Calculated properties

We ran DFT (r2SCAN) on Gd2Mo3O12 (P-421m) and found that its largest local spin magnetic moment μ_spin is 6.751 μB.

We ran N12 on a substitutional sulfur impurity at the phosphorus site (site 2 of 2) in trigonal Ga₆P₅As (No. 157) (1 in 15) (remark: doubtful) and found that its substitutional energy is 0.67 eV.

When a substitutional tantalum impurity at the aluminum site in hexagonal Ti₂AlN (No. 194) (1 in 8) is calculated with HISS+SOC, the density of states within about 0.4 eV of the Fermi energy is 0.325 states/eV per atom.

When tetragonal Ti₄IrAu (No. 123) is calculated with DFT (r2SCAN), the density of states within about 0.4 eV of the Fermi energy is 0.505 states/eV per atom.

We ran DFT-PBEsol on a neutral missing nitrogen atom (site 1 of 3) in rhombohedral Zr₄N₃ (No. 160) (28-atom cell) and found that its density of states within about 0.4 eV of the Fermi energy is 0.513 states/eV per atom.

We ran HSE06+D3(BJ) on a substitutional sodium impurity at the gallium site (site 1 of 2) in hexagonal GaSe (No. 187) (1 in 16) (remark: doubtful: it includes the strain energy of another functional's geometry) and found that its substitutional energy is 0.87 eV.

We ran r2SCAN+D3(BJ) on orthorhombic SnS₂ (No. 36) and found that its calculated Eg is 1.59 eV. Experimentally, SnS2 (2H polytype, hexagonal layered, P-3m1) has a band gap of 2.48 eV (single crystal, 0 K, FTIR optical absorption).

We ran PET-OMat-S (machine-learned potential) on CaAg2Sn (Pmmn) (remark: doubtful: it relaxed to a cell whose proportions differ from the given one's by over 8%) and found that its lowest optical phonon frequency at Γ (imaginary shown as negative) is 52.82 cm-1.

When the (0001) surface of Co2AlGe2 (P-3m1) (9.4 Å film) is calculated with DFT (LDA), the work function is 4.86 eV.

When a neutral hydrogen interstitial defect in trigonal BaMnPtO₆ (No. 149) (27-atom cell) is calculated with DFT-PBEsol, the net μ_spin per cell is 4 μB and the largest local spin magnetic moment μ_spin is 1.929 μB.

When the tetragonal FrK₂NbO₄ (100) surface (No. 121) (6.5 Å film) is calculated with PET-MAD-S 1.6 (machine-learned potential), the surface formation energy is 0.34 J/m².

We ran DFT-PBEsol on the (001) surface of NbGaF6 (Fm-3m) (4.5 Å film) and found that its surface formation energy is 0.07 J/m².

We ran r2SCAN+rVV10 on Sn substituting for S (site 8 of 8) in ZnS (P3m1) (4.17% Sn) and found that its net μ_spin per cell is 2 μB and its largest local spin magnetic moment μ_spin is 0.367 μB.

When Mg substituting for Ni in Ni (Fm-3m) (1 in 27) is calculated with DFT (r2SCAN) (remark: doubtful: it includes the strain energy of another functional's geometry), the substitutional energy is 0.07 eV.

We ran HSE06@PBE on orthorhombic ordered Si₀.₅Ge₀.₅O₂ (No. 65) and found that its calculated minimum vertical band gap is 5.047 eV.

We ran OFR2 on a substitutional sodium impurity at the lithium site in triclinic Li₂Sn₂Se₃ (No. 2) (1 in 10) (remark: doubtful: it includes the strain energy of another functional's geometry) and found that its substitutional energy is 0.51 eV.